Zr3BeB5 in No. 189 by DFT (r2SCAN) -> magnetic moment 0.0 μB/atom
CsNaSn2Sb2 in R-3m by perturbation theory (r2SCAN) -> electronic permittivity, as AMSET was given it 10.8
LiSc6B8N3 in No. 164 by DFT (r2SCAN) -> magnetic moment 0.0 μB/atom
Tl2In2Ga2Te9 in P-4 by DFT (r2SCAN) -> computed band gap 1.0 eV
Rb4Au3Br in No. 229, gap: G0W0, wavelength: 589, thickness: 500 by r2SCAN with spin-orbit coupling, by independent particles and with the shift to G0W0's gap, where absorption reaches 1 per μm -> photon energy at which absorption reaches 1 per μm with spin-orbit coupling 2.82 eV
CuInS2 in Pmc21 by DFT (r2SCAN) -> volume 21 Å³/atom [observed: CuInS2 (I-42d): volume = 21.20 Å³/atom (diffraction)]
Ta3Ge2 in P4/mbm by DFT (r2SCAN) -> shear modulus 97 GPa, Young's modulus 251 GPa
Sc3AlTa4O16 (010) surface in No. 2 by DFT (r2SCAN) -> surface energy 1.1 J/m2
Sc3ZrN3 in Cm by DFT (PBEsol) -> bulk modulus 168 GPa
InGa3Se4 in No. 186 by DFT (r2SCAN) -> electronic permittivity by r2SCAN 6.97
NaCaTi2W2FeCo3As6 in No. 6 by DFT (r2SCAN) -> density 7.28 g/cm³, energy above competing phases 46 meV/atom, cohesive energy 4.60 eV/atom
Ti2Ni2Sn in No. 136 by DFT (r2SCAN) -> volume 15 Å³/atom